First-principles data

| Compound | Space group | Case | Method | Remark | Result | measured |
|---|---|---|---|---|---|---|
| cadmium telluride | - | +0.75% shear strain between [110] and [001] | DFT-HSE06 | - | theoretical smallest direct gap 1.497 eV | unstrained CdTe (zincblende, F-43m): band gap 1.43 eV (298 K) |
| LaY3TeSe3At4 | Cm, no. 8 | - | rVV10 | doubtful: it relaxed to a cell whose proportions differ from the given one's by over 8% | volume 37.4 Å³ per atom | - |
| delafossite silver aluminum oxide | R-3m, no. 166 | +0.8% biaxial strain in the (10-10) plane | DFT-r2SCAN | without LO-TO splitting | highest zone-center phonon frequency 697 cm⁻¹ | unstrained AgAlO2 (3-layer polytype, R-3m): highest zone-centre phonon 711 cm⁻¹ (powder, Raman) |
| Ta3Sn | Pm-3n | -3.6% biaxial strain in the (001) plane | vdW-DF3-opt1 | - | density of states within about 0.2 eV of the Fermi level 0.980 states/eV per atom; energy relative to the unstrained cell 54.12 meV/atom; mean in-plane stress, positive in tension -14.79 GPa | - |
| CsAuAlF6 | C2, no. 5 | - | DFT-PBEsol | - | lowest optical phonon at the zone centre (negative if imaginary) -25.81 cm⁻¹ | - |
| Ni2PtPd | P4/mmm | - | SOGGA | without LO-TO splitting | highest zone-center phonon frequency 261 cm⁻¹ | - |
| YScAu2Ge2 | P3m1, no. 156 | - | PET-OMat-S (machine-learned potential) | - | elastic constant C44 53.12 GPa; Poisson's ratio (Hill average) 0.294; longitudinal speed of sound in a polycrystal 4.092 km/s; transverse speed of sound in a polycrystal 2.211 km/s; elastic Debye temperature 270.1 K | - |
| Y2PdAg | P4/mmm, no. 123 | -2% biaxial strain in the (110) plane | PBEsol+DMFT | - | largest lasting moment of a d shell in the paramagnet 0.011 μB; largest instantaneous moment of a d shell 0.751 μB; mass enhancement of the quasiparticles 1.004 | - |
| TiGeSi | Cmmm, no. 65 | - | DFT-PBEsol | - | density of states within about 0.2 eV of the Fermi level 0.861 states/eV per atom; Drude plasma energy (mean over directions) 5.311 eV; resistivity times mean free path, ρλ (mean over directions) 8.799 10⁻¹⁶ Ω m² | - |
| PbTiS2Se2 | P3m1 | - | r²SCAN+rVV10 | - | formation energy -0.73 eV per atom | - |
| Ag2ZnGa | I-4m2, no. 119 | - | DFT-r2SCAN | - | resistivity at 300 K 13.5 μΩ cm | - |
| HfTe2 | P63mc | -1% biaxial strain in the (0001) plane | MS0 | - | density of states within about 0.2 eV of the Fermi level 0.272 states/eV per atom | - |
| ullmannite-type IrBiSe | - | on the lattice of IrBiS | DFT-HSE06 | - | theoretical smallest direct gap 1.710 eV | - |
| Ta2V2CN3 | Pm, no. 6 | - | MACE-MPA-0 (machine-learned potential) | - | lowest optical phonon at the zone centre (negative if imaginary) 111.7 cm⁻¹ | - |
| SrMg2Ag4 | I4/mmm | - | DFT-HSE06 | - | theoretical band gap 0.00 eV | - |
| GaScIn2N4 | C2/m, no. 12 | - | DFT-PBEsol | without LO-TO splitting | highest zone-center phonon frequency 596 cm⁻¹ | - |
| tin triphosphide | Pmm2, no. 25 | - | DFT-HSE06 | - | formation energy 0.17 eV per atom | - |
| CaMg2P2O8 | P-3 | - | mBEEF | - | volume 13.5 Å³ per atom | - |
| TiCoAl2 | P4/mmm | - | DFT (LDA) | - | theoretical band gap 0.00 eV | - |
| PtSeTe | C2/m | - | DFT-PBEsol | - | lowest optical phonon at the zone centre (negative if imaginary) 73.60 cm⁻¹ | - |
| Ti3Ru | Cmcm, no. 63 | - | SCAN | - | theoretical band gap 0.00 eV | - |
| Cd4SeTe3 | Pm, no. 6 | -1.5% biaxial strain in the (001) plane | DFT (LDA) | - | theoretical band gap 0.28 eV | - |
| CrB4 | Immm | +0.8% uniaxial strain along [100] | DFT-HSE06 | - | volume 7.3 Å³ per atom | unstrained CrB4 (Immm): volume 7.45 Å³/atom (diffraction) |
| IBr3 | P-1, no. 2 | at 3 GPa | HSE06+D3 | - | lowest optical phonon at the zone centre (negative if imaginary) 47.67 cm⁻¹ | - |
| Zr3V3SiAs2 | P-62m, no. 189 | on the lattice of Zr3Ti3SiAs2 | PBEsol+SOC | - | net magnetic moment 0.37 μB per atom | - |
| MnOsSi4 | P4/mmm, no. 123 | - | DFT-PBEsol | - | volume 13.6 Å³ per atom | - |
| Au3TlTiS4 | P-43m, no. 215 | - | DFT-PBEsol | - | highest zone-centre vibration of the computed cell 395.0 cm⁻¹; Poisson's ratio (Hill average) 0.407; longitudinal speed of sound in a polycrystal 3.065 km/s; transverse speed of sound in a polycrystal 1.216 km/s; elastic Debye temperature 142.4 K | - |
| CsRb2Ir3Se6 | Cm, no. 8 | - | MACE-MPA-0 (machine-learned potential) | - | formation energy -0.58 eV per atom | - |
| KLaHf2O6 | C2/m | - | DFT-HSE06 | - | volume 18.8 Å³ per atom | - |
| HgTlInSnI4 | Cm, no. 8 | - | RS-DDH | - | theoretical band gap 2.00 eV | - |
| CaLaIr | P3m1, no. 156 | - | DFT-r2SCAN | - | lowest optical phonon at the zone centre (negative if imaginary) 85.56 cm⁻¹ | - |
| Mg2ZnN2 | I4/mmm | - | r²SCAN0 | - | theoretical smallest direct gap 2.379 eV | - |